Simulation summary

According to r2SCAN meta-GGA, Ca2N8Si5 [Cc] has a Froehlich coupling parameter of the electron polaron of 1.74, a stabilisation energy of the electron polaron of 125 meV, an effective mass of the electron polaron of 0.80 m₀, a hole Fröhlich coupling constant of 4.27, a binding energy of the hole polaron of 320 meV and a polaron effective mass mp* (holes) of 10 m₀.
In experiments on MgP2Si (I-42d), the electronic permittivity is 7.423 (single crystal, in the basal plane, ellipsometry). According to r2SCAN meta-GGA, MgP2Si [Pna21] has an ε∞ of 7.68, a phonon contribution to the static permittivity of 2.37, a refractive index n of 2.77, a refractive index anisotropy (Δn) of 0.058, a normal-incidence reflectivity from ε∞ of 0.221 and an electronic polarizability volume of 13.8 Å³ per formula unit.
At the r2SCAN + SOC level, p-type transport in BaClO3V [Pnma] shows a Seebeck coefficient at 900 K and a carrier concentration of 1e+18 cm⁻³ of 788 uV/K, a Seebeck coefficient at 900 K and a carrier concentration of 1e+19 cm⁻³ of 589 uV/K, a Seebeck coefficient at 900 K and a carrier concentration of 1e+20 cm⁻³ of 391 uV/K and a Seebeck coefficient at 900 K and a carrier concentration of 1e+21 cm⁻³ of 191 uV/K.
According to r2SCAN meta-GGA, NaO2Tl [R-3m] has a Froehlich coupling parameter of the electron polaron of 1.10, a stabilisation energy of the electron polaron of 63 meV, an effective mass of the electron polaron of 0.32 m₀, a hole Fröhlich coupling constant of 3.29, a binding energy of the hole polaron of 193 meV and a polaron effective mass mp* (holes) of 5.9 m₀.